Formula & Symmetry & System & Functional & Result & observed \\
\hline
CuLu2LiSe4 & Pm, no. 6 & (201) facet & r²SCAN+rVV10 & surface energy 0.58 J m-2 & - \\
Be12LaSi & Fm-3c, no. 226 & - & r²SCAN & density 3.11 g cm⁻³; signed distance to the hull of all other phases (positive above) 80 meV/atom; energy of cohesion 3.94 eV atom⁻¹; DOS(E_F) 0.12 per eV per atom & - \\
Ni5Lu & P6/mmm, no. 191 & - & r²SCAN & V/N 12.9 Å^3/atom & volume = 13.39 Å³/atom (diffraction) \\
BiAc3S3 & R3c, no. 161 & - & r²SCAN+rVV10 & ΔE_f -2.13 eV atom⁻¹ & - \\
Ga8Cu6Co & Pm-3m, no. 221 & - & r²SCAN & bulk modulus K 119 GPa & - \\
cubic BN & - & (110) facet & r²SCAN+D4 & IP 6.92 eV & - \\
InLa3O6 & R-3, no. 148 & - & r²SCAN & V/N 16.9 Å^3/atom & - \\
Ga2Cu2TeSe3 & C2, no. 5 & - & HSE & computed minimum direct energy gap 1.30 eV; computed E_gap with SO coupling 1.19 eV & - \\
Ti3GeSi5 & C2, no. 5 & - & r²SCAN & bulk modulus K 146 GPa & - \\
Cd3GeTe4 & P-43m, no. 215 & H(i) center & r²SCAN, against HSE06's band edges & acceptor level above the VBM 0.45 eV; trap depth of the deepest defect level, relative to the nearest band edge 0.45 eV; ΔE_form(H_i, q = +1, E_F = E_VBM) for a H2 gas reservoir 1.17 eV & - \\
Co2Ta4C & Fd-3m, no. 227 & (110) facet & r²SCAN & surface energy 3.15 J m-2 & - \\
YHf2 & P6/mmm & (0001) surface & r²SCAN & surface energy 1.65 J m-2 & - \\